Within DFT-PBEsol, SnCuO2 [Imma, #74] ((100) in-plane biaxial strain of +2%, no out-of-plane cell relaxation) is found to have a density of states within about 0.2 eV of the Fermi level of 0.461 states/eV per atom, a spin polarisation near the Fermi level of 9.07 %, a largest spin moment on one atom of 0.210 μB, an energy relative to the unstrained cell of 3.894 meV/atom and a mean in-plane stress, positive in tension of 2.085 GPa. Within DFT-PBE, GaAgCs2Cl6 [P4/mmm, #123] (under 1 GPa) is found to have a density of states within about 0.2 eV of the Fermi level of 0.109 states/eV per atom. CdBa2GeO5 [Pmm2, #25] (under 3 GPa) was studied in DFT (r2SCAN), where its density of states within about 0.2 eV of the Fermi level equals 0.149 states/eV per atom. Within DFT (LDA), Ag3La3Si2Ge [P-6, #174] ((0001) plane strained biaxially by +1%) (remark: doubtful) is found to have a density of states within about 0.2 eV of the Fermi level of 0.166 states/eV per atom. When Ni3Al (Pm-3m) is measured, the ordered moment is 0.075 μB (cubic Cu3Au type (L1_2), for Ni, magnetisation). gamma′-Ni3Al [Pm-3m, #221] was studied in WC, where its density of states within about 0.2 eV of the Fermi level equals 0.949 states/eV per atom, its mean Fermi velocity equals 2.293 10⁵ m/s, its spin polarisation near the Fermi level equals -32.59 % and its largest spin moment on one atom equals 0.196 μB. Within WC, CuNiF4 [Cmmm] (-3% uniaxial strain along [100]) is found to have a density of states within about 0.2 eV of the Fermi level of 0.811 states/eV per atom, a spin polarisation near the Fermi level of 11.59 % and a largest spin moment on one atom of 1.591 μB. CaMoSe2Cl [I-4m2] was studied in optB88-vdW, where its density of states within about 0.2 eV of the Fermi level equals 0.570 states/eV per atom. Within DFT-PBEsol, Ru3PdGe2Si2 [Pm, #6] (at the lattice parameters of PdNi3Ge2Si2) is found to have a density of states within about 0.2 eV of the Fermi level of 0.609 states/eV per atom. Within WC, Cu2NiAl [F-43m] is found to have a density of states within about 0.2 eV of the Fermi level of 0.399 states/eV per atom and a mean Fermi velocity of 8.138 10⁵ m/s. NiPtCoFe [P2/m, #10] was studied in DFT (LDA), where its density of states within about 0.2 eV of the Fermi level equals 1.008 states/eV per atom, its mean Fermi velocity equals 2.988 10⁵ m/s, its spin polarisation near the Fermi level equals -41.26 % and its largest spin moment on one atom equals 2.715 μB. GaInPSb [R3m, #160] (-2.4% axial strain along [0001] at fixed cross-section) was studied in WC, where its density of states within about 0.2 eV of the Fermi level equals 0.141 states/eV per atom. Within DFT-PBEsol, MnP-type PdSi [Pnma, #62] ((010) plane strained biaxially by +1.5%) is found to have a density of states within about 0.2 eV of the Fermi level of 0.286 states/eV per atom, an energy relative to the unstrained cell of 2.254 meV/atom and a mean in-plane stress, positive in tension of 1.314 GPa. MnTiLa2O6 [Fm-3m, #225] was studied in WC, where its density of states within about 0.2 eV of the Fermi level equals 0.285 states/eV per atom, its spin polarisation near the Fermi level equals -95.76 % and its largest spin moment on one atom equals 1.215 μB. TiSnC2 [R-3m, #166] (under 3 GPa) was studied in DFT-PBE, where its density of states within about 0.2 eV of the Fermi level equals 0.223 states/eV per atom and its mean Fermi velocity equals 5.205 10⁵ m/s. PtPdGe [Amm2, #38] was studied in PW91, where its density of states within about 0.2 eV of the Fermi level equals 0.241 states/eV per atom. L11 CuPt [R-3m, #166] was studied in WC, where its density of states within about 0.2 eV of the Fermi level equals 0.442 states/eV per atom and its mean Fermi velocity equals 7.187 10⁵ m/s.